Computed values

crystal	symmetry	system	observed	method	remark	V/N [Å³/atom]
CdZnSe2	Pmc21	-	-	Stillinger-Weber (force field)	-	25.1
PbSiC2	P3m1	-	-	GGA-PBEsol	-	14.0
TiNbCu2	Pmm2	-	-	GGA-PBE	-	14.9
cubic SiC₇	P4̄3m	-	-	GGA-PBE	-	6.9
monoclinic MgPbGe₂N₄	Cm	-	-	GGA-PBE	-	14.4
CuCo6Ni	Pm	-	-	GGA-PBEsol	-	10.5
rhombohedral Ag₄LiF₅	R3̄m	-	-	WC	-	12.8
orthorhombic LaZn₂	Imma	-	volume 23.00 Å³/atom (diffraction)	GGA-PBEsol	-	21.1
orthorhombic Sr₂InVS₆	Pmm2	-	-	PET-OMAD-S (machine-learned potential)	-	23.9
cubic CdHF	F4̄3m	-	-	GGA-PBE	-	13.0
Pb2MgSe2Te	P-3m1	+1.6% uniaxial strain along [0001]	-	PET-MAD-S 1.6 (machine-learned potential)	-	28.3
trigonal HgZnSe₂	P3m1	under an applied pressure of 1 GPa	-	PET-MAD-S 1.6 (machine-learned potential)	-	25.6
hexagonal CsSr₂AsCl₂	P6̄m2	-	-	r²SCAN	-	34.5
alpha-Ti	-	-	volume 17.64 Å³/atom (diffraction)	GGA-PBE	-	17.5
monoclinic NbTi₅C₂N₂	C2	-	-	GFN1-xTB (tight binding)	-	10.6
rhombohedral CdZnSi₂O₆	R3	-	-	CHGNet 0.3.0 (machine-learned potential)	-	10.7
rhombohedral Lu₄IrAuAg₂	R3̄m	under uniaxial strain of -1.2% in the [0001] direction	-	GGA-PBEsol	-	20.1
cubic YF₃	Pm3̄m	-	YF3 (Pnma): volume 11.96 Å³/atom (diffraction)	CHGNet 0.3.0+D3(BJ) (machine-learned potential)	-	21.1
orthorhombic Li₂ZnGe	Cmcm	-	Li2ZnGe (F-43m): volume 14.28 Å³/atom (diffraction)	GGA-PBE	-	17.0
BaSrMn2O6	P-6m2	+1.2% uniaxial strain along [1-100]	-	MACE-MPA-0 (machine-learned potential)	not the ground state	13.9
hexagonal Hf₄C₃Si	P6₃/mmc	-	-	r²SCAN	-	14.0
Al4Zr2C5	R-3m	+1.5% biaxial strain in the (0001) plane	unstrained Al4Zr2C5 (R3m): volume 11.86 Å³/atom (diffraction)	r²SCAN	-	12.3
Ta3NbO10	Pm	at 15 GPa	-	SevenNet-l3i5+D3(BJ) (machine-learned potential)	-	13.2
cubic BeF₂	Fm3̄m	-	BeF2 (P6222): volume 12.43 Å³/atom (diffraction)	GGA-PBEsol	-	7.7